Calculated properties

Formula & Space group & System & Functional & Remark & Result & expt. \\
\hline
ordered GaP$_{0.2}$Sb$_{0.8}$ & P4/mmm & at 6 GPa & GGA-PBE & doubtful & density of states within about 0.2 eV of the Fermi energy 0.428 states/eV per atom & - \\
FeCoO$_{2}$ & P3m1 & - & r²SCAN & doubtful: it includes the strain energy of another functional's geometry & formation energy -1.15 eV per atom & - \\
HfVW & Imma & - & LDA & - & mean atomic volume 16.4 Å³ per atom & - \\
K$_{2}$NaYF$_{6}$ & Fm-3m & - & r²SCAN & - & mean atomic volume 16.7 Å³ per atom & - \\
KBiZr$_{2}$O$_{6}$ & I-42m & - & GGA-PBEsol & doubtful & reciprocal of the direction-averaged inverse hole effective mass 1.507 m₀ & - \\
NiCu$_{2}$Zn & P4/mmm & - & GGA-PBE & - & lattice parameter a 3.606 Å; cell parameter along the c axis 3.708 Å; D$_{calc}$ 8.649 g/cm³; mean distance to the closest neighbouring atom 2.550 Å; shortest Cu–X distance (X in the first shell) 2.550 Å; maximum first-shell bond length around copper 2.586 Å & a = 3.635, c = 3.635 Å \\
TiMo$_{3}$ & Pm-3n & - & AM05 & - & mean atomic volume 15.4 Å³ per atom & - \\
KHg$_{2}$ & Imma & -1.2% uniaxial strain along [100] & PET-MAD-S 1.6 (machine-learned potential) & - & mean atomic volume 31.6 Å³ per atom & unstrained KHg2 (Imma): volume = 30.55 Å³/atom (diffraction) \\